First-principles data

LDA predicts that rock-salt YTe in Fm-3m (remark: without LO-TO splitting) has a top zone-centre optical mode of 183 cm-1.

LDA gives C15 HfZn2 in No. 227 an enthalpy of formation of -0.31 eV/atom.

PBE+D3(BJ) predicts that rhombohedral In2S3 in No. 166 ((0001)-plane biaxial strain: -0.75%) has a volume of 21.9 Å³ per atom. As measured, unstrained In2S3 (R-3c) has a volume of 21.83 Å³/atom (diffraction).

PBE+D3(BJ) gives MgTe in Fm-3m a volume of 25.4 Å³ per atom. In the lab, MgTe (P63mc) shows a volume of 32.42 Å³/atom (diffraction).

GGA-PBEsol gives trigonal Sn3SiGe5C9 in No. 157 ((0001)-plane biaxial strain: +2%) an out-of-plane strain normal to (0001) of -0.581 %.

GGA-PBEsol gives Li2Sn2C3 in R3m (at 4 GPa) a change in cell volume of -3.913 %.

r²SCAN gives orthorhombic ZrHf2Si2Ge in No. 65 (under an applied pressure of 15 GPa) an electronic DOS in a window of about ±0.2 eV centered on the Fermi energy of 0.371 states/eV per atom.

PBE+D3(BJ) predicts that SiCO4 in Cmmm (remark: without LO-TO splitting) has a top zone-centre optical mode of 995 cm-1.

GGA-PBEsol gives rhombohedral AlBN2 in No. 160 an a-axis lattice constant of 2.847 Å, a c-axis lattice parameter of 14.01 Å, a ρ_calc of 3.333 g/cm^3, an average nearest-neighbor distance of 1.642 Å, a minimum first-shell distance around N of 1.519 Å and a longest N–X distance (X = first-shell neighbor) of 1.881 Å.

MS2 predicts that tetragonal HfZrCN in No. 123 has an electronic DOS in a window of about ±0.2 eV centered on the Fermi energy of 0.225 states/eV per atom and an average Fermi velocity of 8.899 10⁵ m/s.

r²SCAN gives monoclinic Sc3InN4 in No. 12 (C2/m ordered phase, 42% dissimilar pairs) an a-axis lattice constant of 11.17 Å, a lattice constant b of 6.437 Å, a c-axis lattice parameter of 5.559 Å, a ρ_calc of 5.388 g/cm^3 and an average nearest-neighbor distance of 2.241 Å.

HSE06@PBE gives a 2D sheet of WTe2 (remark: doubtful: the step to a band edge, which was taken from another method's bands, may not hold here) a VBM depth below vacuum of 4.84 eV.

GGA-PBE predicts that a sheet of VSiCSn (remark: not the ground state) has a total magnetic moment per atom of 0.58 μB per atom.

GGA-PBEsol predicts that kappa-Co3AlC in No. 221 has a volume of 10.1 Å³ per atom.

r²SCAN gives orthorhombic NbRuRhCo in No. 47 an electronic DOS in a window of about ±0.2 eV centered on the Fermi energy of 0.809 states/eV per atom and an average Fermi velocity of 4.250 10⁵ m/s.

GGA-PBEsol gives monoclinic Ti4Nb4C5 in No. 8 ((001)-plane biaxial strain: +1.2%) a longest Ti–X distance (X = first-shell neighbor) of 2.163 Å and an out-of-plane strain normal to (001) of -0.952 %.